DFT results

Compound; Symmetry; Theory; Remark; Volume per atom [Å^3/atom]; measured
CsRbInBiI6; F-43m; HSE06; -; 50.1; -
InGa2NAs2; P1; PET-OMat-S (machine-learned potential); -; 20.6; -
Cs3KAg2Sb2; Pm; HSE06; -; 41.3; -
antiperovskite Sr3GeO; Pnma; r²SCAN; -; 25.8; volume 25.73 Å³/atom (diffraction)
BeCd3S4; I-42m; PET-OMAD-S (machine-learned potential); -; 21.5; -
MgCaO2; Pmmn; r²SCAN; -; 11.7; -
Au5Ga2Pb2; C2/m; PET-MAD-S 1.6 (machine-learned potential); -; 21.5; -
Zr2AgAl2; P4/mbm; EAM (force field); doubtful: it relaxed to a cell whose proportions differ from the given one's by over 8%; 19.9; -
Zr3TiGe2; Fmm2; MACE-MPA-0 (machine-learned potential); -; 19.2; -
Pb2SnSeTe2; P3m1; HSE06; -; 32.0; -
Ba2MgBi2; Cmc21; HSE06; -; 40.4; -
NaZnCdInS4; Cm; MS0; -; 24.4; -